{"compound": "B1 HfN", "method": "rev-vdW-DF2", "remark": "without LO-TO splitting", "highest Γ-point phonon frequency [cm^-1]": 501}
{"compound": "Si3Ge7", "space_group": "Cm", "method": "GFN1-xTB (tight binding)", "remark": "without LO-TO splitting", "highest Γ-point phonon frequency [cm^-1]": 423}
{"compound": "Ca2SnZrO6", "space_group": "Fm-3m", "method": "PBE", "remark": "without LO-TO splitting", "highest Γ-point phonon frequency [cm^-1]": 839}
{"compound": "copper scandium lead oxide (CuSc2PbO6)", "space_group": "P-6m2, hexagonal", "method": "MACE-MPA-0 (machine-learned potential)", "remark": "without LO-TO splitting", "highest Γ-point phonon frequency [cm^-1]": 629}
{"compound": "2H-AgGaO2", "system": "-1.2% biaxial strain parallel to (0001)", "expt.": "unstrained AgGaO2 (3-layer polytype, R-3m): highest zone-centre phonon = 674 cm⁻¹ (powder, Raman)", "method": "PBE", "remark": "without LO-TO splitting", "highest Γ-point phonon frequency [cm^-1]": 658}
{"compound": "Al3As2Sb", "space_group": "P3m1, trigonal", "system": "in the unit cell of Ga3As2Sb", "method": "PBE", "remark": "without LO-TO splitting", "highest Γ-point phonon frequency [cm^-1]": 356}
{"compound": "α-TiNBr", "space_group": "Pmmn, orthorhombic", "system": "-1.5% biaxial strain parallel to (001)", "method": "PBE+D3(BJ)", "remark": "without LO-TO splitting", "highest Γ-point phonon frequency [cm^-1]": 681}
{"compound": "S", "space_group": "P3_121, trigonal", "system": "+0.8% biaxial strain parallel to (11-20)", "expt.": "unstrained S (Fddd): highest zone-centre phonon = 476.8 cm⁻¹ (vibrational spectroscopy below 20 K)", "method": "PBE+D4", "remark": "without LO-TO splitting", "highest Γ-point phonon frequency [cm^-1]": 457}
{"compound": "manganese cobalt aluminum silicide (MnCoAlSi)", "space_group": "F-43m, cubic", "method": "PET-OMat-S (machine-learned potential)", "remark": "without LO-TO splitting", "highest Γ-point phonon frequency [cm^-1]": 361}
{"compound": "ZnGeN2", "space_group": "P3m1, trigonal", "system": "in the unit cell of ZnSiN2", "expt.": "unstrained ZnGeN2 (Pna21): highest zone-centre phonon = 785.9 cm⁻¹ (single crystal, polarized micro-Raman)", "method": "PBE", "remark": "without LO-TO splitting", "highest Γ-point phonon frequency [cm^-1]": 832}
{"compound": "molybdenum sulfide (MoS2)", "system": "2D sheet, +1% equibiaxial in-plane strain", "method": "PBE", "remark": "without LO-TO splitting", "highest Γ-point phonon frequency [cm^-1]": 453}
{"compound": "YSc2AlN4", "space_group": "I4/mmm", "method": "PET-OMAD-S (machine-learned potential)", "remark": "without LO-TO splitting", "highest Γ-point phonon frequency [cm^-1]": 541}
{"compound": "WSnS3Se", "space_group": "P3m1", "method": "PBE+D3(BJ)", "remark": "without LO-TO splitting", "highest Γ-point phonon frequency [cm^-1]": 388}
{"compound": "strontium oxide (SrO)", "space_group": "P4/nmm, tetragonal", "expt.": "SrO (Fm-3m): highest zone-centre phonon = 227 cm⁻¹ (infrared dielectric response)", "method": "LDA", "remark": "without LO-TO splitting", "highest Γ-point phonon frequency [cm^-1]": 390}
{"compound": "pyrargyrite (Ag3SbS3)", "system": "at a pressure of 1.5 GPa", "expt.": "Ag3SbS3 (R3c) at ambient pressure: highest zone-centre phonon = 322 cm⁻¹ (powder, 77 K, infrared absorption)", "method": "PBE", "remark": "without LO-TO splitting", "highest Γ-point phonon frequency [cm^-1]": 323}
{"compound": "Pt2GeSi", "space_group": "Pmn21", "method": "PBEsol", "remark": "without LO-TO splitting", "highest Γ-point phonon frequency [cm^-1]": 392}